Simulation summary

compound; case; measured; theory; result
zinc-blende gallium phosphide; biaxially strained by +1.6% in the (001) plane; unstrained GaP (F-43m): thermal conductivity = 75.2 W/(m K) (300 K), thermal conductivity = 110 W/(m K) (300 K), thermal conductivity = 77 W/(m K) (300 K, handbook value); PET-OMAD-S (machine-learned potential); "mean lattice thermal conductivity at 300 K 93.31 W/(m K); lattice thermal conductivity across the c axis at 300 K 95.00 W/(m K); lattice thermal conductivity along the c axis at 300 K 89.92 W/(m K); mean lattice thermal conductivity at 300 K with a single isotope of each element 102.9 W/(m K)"
zinc-blende aluminum phosphide; -; thermal conductivity = 0.9 W/(cm K) (zincblende); PET-OMAD-S (machine-learned potential); "mean lattice thermal conductivity at 300 K 87.05 W/(m K); mean lattice thermal conductivity at 300 K with a single isotope of each element 87.05 W/(m K)"